Within r²SCAN, Hf1 O8 W3 (space group C2/m, No. 12) is found to have a density of electronic states g(E) within roughly 0.4 eV on either side of the Fermi level of 0.415 states/eV per atom.
Ge1 Sb2 Se2 Te2 (space group Pmm2, No. 25) was studied in r²SCAN (remark: doubtful: it includes the strain energy of another functional's geometry), where its formation energy per atom equals -0.06 eV/atom.
NaCl-type AgI was studied in HSE06@PBE, where its computed minimum direct energy gap equals 3.800 eV. Experiment gives AgI (wurtzite, P63mc) a band gap of 2.8 eV (300 K).
Ag2 Cr2 O19 Ti7 (space group C2/m, No. 12) was studied in PBE+U, where its maximum site-projected spin moment equals 2.640 μ_B.
NbSi3C4 (space group P-4m2) was studied in MACE-MPA-0 (machine-learned potential), where its elastic tensor component C44 equals 56.59 GPa, its VRH Poisson's ratio equals 0.323, its longitudinal wave speed c_L in a polycrystal equals 8.197 km s⁻¹, its isotropic aggregate V_S equals 4.196 km s⁻¹ and its elastic Debye temperature θ_D equals 622.0 K.
Within RPBE, SiGe (space group P3m1) is found to have a computed electronic band gap of 0.49 eV. When Si0.5Ge0.5 (alloy, amorphous) is measured, the optical gap is 1.43 eV (film, hydrogenated a-Si,Ge:H, about 50 at.% Ge, magnetron sputtered, Tauc plot).
Within EAM (force field), Fe3Co2Ni (space group Cmmm) (+1.5% biaxial strain in the (010) plane) (remark: doubtful: it relaxed to a cell whose proportions differ from the given one's by over 8%) is found to have an E(ε) − E(0) of 4.904 meV per atom and a mean in-plane stress σ_∥ (positive = tensile) of 4.424 GPa.
Within PBEsol, Br2 N2 Nb1 Ti1 (space group P6̄m2, No. 187) is found to have a formation energy per atom of -0.76 eV/atom.
Within optB88-vdW, Al2 La1 O6 Y1 (space group P4/mmm, No. 123) (remark: doubtful) is found to have a directionally averaged hole effective mass (harmonic mean) of 0.892 m_0.
Al1 Cr2 O6 V1 (space group R3, No. 146) was studied in r2SCAN+rVV10 (remark: not the ground state; doubtful: it includes the strain energy of another functional's geometry), where its formation energy per atom equals -2.72 eV/atom.
N8 Si3 Zr3 (space group P6̄, No. 174) was studied in PET-OMat-S (machine-learned potential) (remark: without LO-TO splitting), where its highest-frequency Γ mode without LO–TO splitting equals 923 1/cm.
PHF2 (space group P212121) (+2% biaxial strain in the (001) plane) was studied in rev-vdW-DF2, where its volume equals 13.9 Å^3/atom.
Within PBE0@PBE, Ga3AlO6 (space group Cm) (at 3 GPa) is found to have a computed minimum direct energy gap of 5.391 eV. As measured, Al0.5Ga1.5O3 (alloy, monoclinic beta, C2/m) has a band gap of 5.15 eV (film, XPS energy loss onset).
Within PBE, C1 Si9 (space group Cm, No. 8) is found to have an average of the 4 shortest interatomic distances from the C site of 2.025 Å.
Nb1 O4 V1 (space group P4̄2₁m, No. 113) (spins ferromagnetic) was studied in PBE, where its magnetic moment per atom equals 0.33 μ_B/atom.
Within PET-OMat-S+D3(BJ) (machine-learned potential), Ge5 N8 Si1 (space group Cc, No. 9) is found to have a volume of 12.2 Å^3/atom.
HfCoSi (space group F-43m) was studied in SevenNet-l3i5 (machine-learned potential) (remark: without LO-TO splitting), where its highest-frequency Γ mode without LO–TO splitting equals 287 1/cm.
Bi1 K2 Nb1 O6 (space group Fm3̄m, No. 225) was studied in PBE, where its G_VRH equals 92.05 GPa, its E_Hill equals 223.9 GPa, its elastic tensor component C11 equals 300.6 GPa, its elastic tensor component C12 equals 46.79 GPa, its elastic tensor component C44 equals 74.08 GPa and its VRH Poisson's ratio equals 0.216.
Pt1 S3 Se3 Sn2 (space group Cm, No. 8) (+0.8% biaxial strain in the (001) plane) was studied in r2SCAN+rVV10, where its volume equals 23.3 Å^3/atom.
Within PBEsol, antiperovskite La₃AlC is found to have a VRH Poisson's ratio of 0.257, a longitudinal wave speed c_L in a polycrystal of 4.351 km s⁻¹, an isotropic aggregate V_S of 2.489 km s⁻¹ and an elastic Debye temperature θ_D of 274.4 K.
Within MACE-MPA-0 (machine-learned potential), cubic perovskite PbZrO₃ is found to have an energy difference ΔE with respect to the Pnma phase of 49.68 meV per atom.
FeOCl-type TiNBr (-1.5% uniaxial strain along [001]) was studied in MACE-MPA-0+D3(BJ) (machine-learned potential), where its lowest q = 0 optical phonon frequency ν_opt (minus sign if imaginary) equals 74.35 1/cm.
Ca1 O3 Ti1 (space group P4mm, No. 99) was studied in PBEsol, where its computed minimum direct energy gap equals 2.809 eV. In experiments on Ca1 O3 Ti1 (orthorhombic perovskite, Pnma), the smallest direct gap is 3.5 eV (Gamma-Gamma, approximate).
Within RPBE, a sheet of MoSe2 (-0.5% biaxial strain in its plane) is found to have a computed electronic band gap of 1.39 eV.